{"compound": "cubic N1 Pt1 Ti3", "space_group": "Pm-3m, no. 221", "method": "TPSS", "volume per atom [A^3/atom]": 13.6}
{"compound": "CsCdGaCl6", "space_group": "P312", "method": "MACE-MPA-0+D3(BJ) (machine-learned potential)", "volume per atom [A^3/atom]": 32.2}
{"compound": "tetragonal Al1 Ba1 Mg1", "space_group": "I4/mmm, no. 139", "system": "+1% uniaxial strain along [110]", "method": "HSEsol", "volume per atom [A^3/atom]": 31.3}
{"compound": "orthorhombic P1 Rh1", "space_group": "Pnma, no. 62", "method": "r²SCAN", "volume per atom [A^3/atom]": 13.9}
{"compound": "Sn5SiAs6", "space_group": "Cm", "method": "PET-MAD-S 1.6+D3(BJ) (machine-learned potential)", "volume per atom [A^3/atom]": 27.2}
{"compound": "tetragonal ordered FeRh₃Al₁.₅Ga₀.₅", "space_group": "I4mm, no. 107", "method": "r²SCAN", "volume per atom [A^3/atom]": 13.3}
{"compound": "tetragonal Cs2 Na1 Ta1 Te4", "space_group": "I-42m, no. 121", "method": "PBEsol", "volume per atom [A^3/atom]": 39.8}
{"compound": "monoclinic ordered Cd₀.₅Hg₀.₅Se₀.₇₅S₀.₂₅", "space_group": "C2, no. 5", "method": "PBEsol", "volume per atom [A^3/atom]": 27.6}
{"compound": "CsScS2", "space_group": "P63/mmc", "system": "-1.5% uniaxial strain along [1-100]", "method": "r²SCAN", "volume per atom [A^3/atom]": 25.7}
{"compound": "cubic Co4 Sc1 Zn1", "space_group": "F-43m, no. 216", "method": "HSE06", "volume per atom [A^3/atom]": 13.8}
{"compound": "tetragonal ordered PtSe₀.₂₅S₀.₇₅", "space_group": "I-42m, no. 121", "method": "optB88-vdW", "volume per atom [A^3/atom]": 20.0}
{"compound": "NbRu2Cu", "space_group": "P4/mmm", "method": "SOGGA", "volume per atom [A^3/atom]": 13.7}
{"compound": "hexagonal Hf5 Zn1", "space_group": "P-62m, no. 189", "method": "HSE06", "volume per atom [A^3/atom]": 21.5}
{"compound": "monoclinic ordered Mg₁.₅Zn₀.₅SiO₄", "space_group": "Cm, no. 8", "system": "+1% uniaxial strain along [001]", "method": "MACE-MPA-0 (machine-learned potential)", "volume per atom [A^3/atom]": 9.1}
{"compound": "MgBi2F8", "space_group": "C2/m", "method": "HSE06", "volume per atom [A^3/atom]": 14.6}
{"compound": "tetragonal ordered CuIn₀.₅Ga₀.₅S₂", "space_group": "I-4, no. 82", "method": "r²SCAN", "volume per atom [A^3/atom]": 22.5}
{"compound": "monoclinic ordered Al₀.₅In₁.₅SnS", "space_group": "C2, no. 5", "method": "MACE-MPA-0 (machine-learned potential)", "volume per atom [A^3/atom]": 29.8}
{"compound": "tetragonal ordered Hf₀.₅Zr₀.₅AgCuAl", "space_group": "P-4m2, no. 115", "method": "r²SCAN", "volume per atom [A^3/atom]": 16.4}
{"compound": "orthorhombic Br1 Cl5 Cs1 Sn1 Tl1", "space_group": "Imm2, no. 44", "method": "r²SCAN", "volume per atom [A^3/atom]": 31.0}
{"compound": "L12 Pt₃Ga", "method": "BEEF-vdW", "volume per atom [A^3/atom]": 15.6, "expt.": "Pt3Ga (P4/mbm): volume 14.76 Å³/atom (diffraction)"}
{"compound": "monoclinic C2 Co1 N2 S2", "space_group": "C2/m, no. 12", "system": "at 1 GPa", "method": "r2SCAN+rVV10", "volume per atom [A^3/atom]": 15.5, "expt.": "C2 Co1 N2 S2 (C2/m) at ambient pressure: volume 16.72 Å³/atom (300 K, diffraction)"}
{"compound": "hexagonal At3 Ca1 Na1", "space_group": "P6₃/mmc, no. 194", "method": "optB88-vdW", "volume per atom [A^3/atom]": 47.7}
{"compound": "La2PdCuGe2", "space_group": "P-6m2", "method": "LAK", "volume per atom [A^3/atom]": 23.7}
{"compound": "tetragonal ordered PbSe₀.₅Te₀.₅", "space_group": "P4/nmm, no. 129", "system": "+0.8% biaxial strain in the (001) plane", "method": "GFN1-xTB (tight binding)", "volume per atom [A^3/atom]": 28.6}